Calculated properties

crystal; space group; case; theory; remark; result; lab value
Sn5S3Se2; Immm; -; PET-MAD-S 1.6 (machine-learned potential); -; lowest optical phonon at the zone centre (negative if imaginary) -112.0 cm⁻¹; -
VHg; P21/m; -; AM05; -; "density of states within about 0.2 eV of the Fermi level 1.049 states/eV per atom; mean Fermi velocity 2.697 10⁵ m/s"; -
wurtzite-stannite Cu2CdSiS4; -; (010) plane strained biaxially by -0.75%; mTASK; doubtful: the run may have ended in a false, metastable or unconverged electronic or spin state; computed band gap 2.38 eV; unstrained Cu2CdSiS4 (Pmn21): band gap 2.52 eV (powder, UV/Vis/NIR diffuse reflectance)
HfPt2S6; P-31m; -; r²SCAN+D3(BJ); -; "elastic constant C13 17.09 GPa; elastic constant C33 30.69 GPa; elastic constant C44 3.65 GPa; Poisson's ratio (Hill average) 0.326"; -
C2N2S2Se; Pnma; (001) plane strained biaxially by +2.4%; r²SCAN+D3(BJ)-ATM; -; volume 19.8 Å³ per atom; unstrained C2N2S2Se (Pnma): volume 20.37 Å³/atom (diffraction)
CaMg2CrSe4; Fmmm; -; MACE-MPA-0 (machine-learned potential); not the ground state; formation energy -1.17 eV per atom; -
LaLuGeN2O2; P3m1; -; hybrid DFT (HSE06); -; volume 16.6 Å³ per atom; -
Co4PdPt; Cm; FM state; DFT (r2SCAN); -; magnetic moment 1.39 μB per atom; -
SiSb4Te7; P-3m1; under biaxial strain of +2.4% in the (0001) plane, other dimensions fixed; HSE12s; -; computed smallest direct gap 0.549 eV; -
rhombohedral BiFeO3; R3c; +3.6% shear strain between [0001] and [11-20]; DFT (r2SCAN); -; electron effective mass 3.74 electron masses; -
Cr4ZrSe8; P-3m1; (0001) plane strained biaxially by +2.25%; PBEsol+DMFT; -; "largest lasting moment of a d shell in the paramagnet 3.107 μB; largest instantaneous moment of a d shell 3.356 μB"; -
TiPt4Cu; F-43m; -; DFT (PBEsol); doubtful; bulk modulus 221 GPa; -
Zn2NiO3; P-3m1; -; DFT (PBEsol); -; computed band gap 0.47 eV; -
BaLi2Pd; Cmcm; -; DFT (r2SCAN); -; formation energy -0.30 eV per atom; -
SiC2N4; Pn-3m; under biaxial strain of +3.6% in the (111) plane, other dimensions fixed; GW (G0W0@HSE06); -; "onset of strong absorption (10 per μm) 7.681 eV; reflectance at 589 nm 4.056 %; refractive index at 589 nm 1.504; extinction coefficient at 589 nm 0.000; refractive index at 193 nm 1.779; extinction coefficient at 193 nm 0.000"; -
MnGa4; Im-3m; (110) plane strained biaxially by -1%; SevenNet-0 (machine-learned potential); not the ground state; volume 17.5 Å³ per atom; -
CaTa2O6; C2/m; -; DFT-LDA; doubtful: it includes the strain energy of another functional's geometry; formation energy -3.31 eV per atom; -
SrAuO2; C2/m; -1.5% strain applied along the [010] axis; r²SCAN0; -; computed smallest direct gap 3.987 eV; -
InBi; P-6m2; -; TPSS; -; volume 29.4 Å³ per atom; InBi (P4/nmm): volume 29.88 Å³/atom (diffraction)
K2RuO2F4; C2/m; -; MACE-MPA-0 (machine-learned potential); without LO-TO splitting; highest zone-center phonon 899 cm⁻¹; -
Y2AuMg; Fm-3m; at the lattice parameters of Y2AuZn; DFT (PBEsol); -; "mean distance to the nearest neighbour 3.064 Å; mean distance from the Mg site to its 8 nearest neighbours 3.064 Å"; -
CrZrN2; C2/m; spiral magnetic structure, 120° turn angle; DFT (PBEsol); -; mean distance to the nearest neighbour 2.079 Å; -
Cd2Hg2SeTe3; Fmm2; -; DFT (PBEsol); -; formation energy -0.28 eV per atom; -
BiSF; P4/nmm; at the lattice parameters of YSF; DFT (r2SCAN); -; "elastic constant C33 235.3 GPa; elastic constant C44 46.91 GPa; Poisson's ratio (Hill average) 0.331; longitudinal speed of sound in a polycrystal 5.162 km/s; transverse speed of sound in a polycrystal 2.594 km/s; elastic Debye temperature 342.2 K"; -